When NiS (R3m) is measured, the volume is 13.96 Å³/atom (diffraction). CHGNet 0.3.0 (machine-learned potential) gives millerite (nickel(II) sulfide) (space group R3m, #160) an atomic volume of 13.8 Å³/atom. Experiment gives unstrained SiC (R3m) a volume of 10.33 Å³/atom (diffraction). r²SCAN predicts that 4H-silicon carbide ((0001) in-plane biaxial strain of +0.75%) has an atomic volume of 10.5 Å³/atom. MACE-MPA-0 (machine-learned potential) gives SiN2O7 (space group P63/m) an E_form of -0.42 eV/atom. r2SCAN+rVV10 predicts that α-dicalcium silicate (space group P-3m1, #164) (remark: doubtful: it includes the strain energy of another functional's geometry) has a relative total energy (Pnma phase taken as zero) of 120.0 meV/atom. MACE-MPA-0 (machine-learned potential) gives RuCu2Al3 (space group Fmm2, #42) a lowest zone-center optical phonon frequency (negative if imaginary) of -37.68 cm^-1. MACE-MPA-0 (machine-learned potential) gives LaMgBiSb (space group P4/nmm, #129) an isotropic shear modulus μ (Hill approximation) of 25.69 GPa, a Hill-averaged Young's modulus of 65.10 GPa, an elastic tensor component C11 of 82.83 GPa, an elastic tensor component C12 of 42.09 GPa, an elastic tensor component C13 of 25.55 GPa and an elastic tensor component C33 of 71.84 GPa. LDA gives HfZrIrP (space group Pm, #6) an E_form of -1.12 eV/atom. optB88-vdW predicts that magnesium hafnate (space group P4mm, #99) (remark: doubtful) has an orientationally averaged effective hole mass (harmonic average) of 1.786 m₀. LDA predicts that Ti3Mo3CN5 (space group P3m1, #156) has a near-Fermi-level density of states (DOS, window half-width ≈ 0.4 eV) of 0.495 states/eV per atom. r²SCAN predicts that Sn4GeSi7 (space group Cm, #8) has an atomic volume of 24.9 Å³/atom. GGA-PBEsol predicts that W2MoN3 (space group Amm2, #38) has a near-Fermi-level density of states (DOS, window half-width ≈ 0.2 eV) of 0.506 states/eV per atom. SevenNet-l3i5 (machine-learned potential) gives ScYAl2O6 (space group I-42m, #121) a lowest zone-center optical phonon frequency (negative if imaginary) of -231.3 cm^-1. PBE+U gives TlFeZrF7 (space group Cmcm) an atomic volume of 15.5 Å³/atom. GGA-PBEsol predicts that a two-dimensional (2D) nanosheet of V2S3Se (in-plane ε_xx = ε_yy = +4%) has a net magnetic moment μ of 0.28 μB per atom. WC gives Ag3Al5 (space group P4/mmm, #123) ((001) in-plane biaxial strain of +3%) a near-Fermi-level density of states (DOS, window half-width ≈ 0.2 eV) of 0.349 states/eV per atom. GGA-PBEsol predicts that Sr2SnZrO6 (space group P4/mmm) has a calculated lowest direct bandgap of 2.971 eV. GGA-PBE predicts that BaMo2As2 (space group I4/mmm, #139) (remark: without LO-TO splitting) has a highest optical phonon frequency at Γ of 281 cm^-1. GGA-PBEsol gives TaCo2 (space group Fd-3m, #227) ((111) in-plane biaxial strain of +0.5%) (remark: doubtful) an average of the two in-plane principal stresses (tension taken as positive) of 2.614 GPa. r²SCAN predicts that TiWAl6 (space group C2/m, #12) (uniaxially strained by +3% along [010], zero transverse strain) has a mean distance to the closest neighbouring atom of 2.721 Å, a shortest Ti–neighbor distance in the first coordination shell of 2.725 Å and a maximum distance from Ti to its first-shell neighbors of 2.856 Å. GGA-PBEsol gives LiHgAs3O6 (space group R3, #146) an elastic tensor component C13 of 4.41 GPa, an elastic tensor component C33 of 60.28 GPa, an elastic tensor component C44 of 7.69 GPa, a VRH Poisson's ratio of 0.291, a longitudinal sound velocity v_l (polycrystalline) of 2.985 km s⁻¹ and a transverse sound velocity v_t of the polycrystalline aggregate of 1.619 km s⁻¹. optB88-vdW predicts that AsTaF8 (space group Cmmm, #65) (at 0.5 GPa) (remark: doubtful) has an orientationally averaged effective hole mass (harmonic average) of 2.734 m₀. LDA gives MnCoNi6 (space group P4/mmm, #123) a near-Fermi-level density of states (DOS, window half-width ≈ 0.2 eV) of 1.215 states/eV per atom, a DOS spin polarization near E_F of -57.35 % and a largest on-site spin moment of 3.017 μ_B. GGA-PBEsol predicts that SrAl2ZrO6 (space group I-42m, #121) (at 10 GPa) has an atomic volume of 9.6 Å³/atom. GGA-PBEsol predicts that FeAlF5 (space group Immm, #71) (+0.75% uniaxial strain parallel to [010]) has a largest on-site spin moment of 3.562 μ_B, an elastic strain energy of 0.158 meV/atom and an applied uniaxial stress (σ > 0 for tension) of 1.065 GPa.